## antiperovskite Lu$_{3}$AlC
DFT-HSE06 results
V/N: 21 Å3/atom

## chalcopyrite lithium indium disulfide (I$\bar{4}$2d)
TM results
orientationally averaged effective hole mass (harmonic average): 0.684 m_0

## dhcp palladium, -1.6% uniaxial strain along [11-20]
DFT-r2SCAN results
lowest zone-center optical phonon frequency (negative if imaginary): 43.91 cm-1

## indium orthovanadate-I
DFT-PBEsol results
V/N: 14 Å3/atom
expt.: InVO4 (Cmcm): volume 13.53 Å³/atom (diffraction)

## monoclinic Rb$_{3}$Bi$_{3}$Te$_{2}$SSe$_{3}$ (Cm)
optB88-vdW results
electron effective mass: 0.18 m_0

## trigonal Zn$_{3}$S$_{2}$Se (P3m1), -1.5% biaxial strain in the (0001) plane
Stillinger-Weber (force field) results
strain energy: 3.958 meV/atom
mean biaxial stress (tension positive): -2.101 GPa

## orthorhombic Zr$_{2}$CdN (Cmcm)
DFT-HSE06 results
electronic density of states near the Fermi level (within about 0.2 eV): 0.359 states/eV per atom

## InGa3P3Sb (P3m1)
PET-OMat-S (machine-learned potential) results
V/N: 24 Å3/atom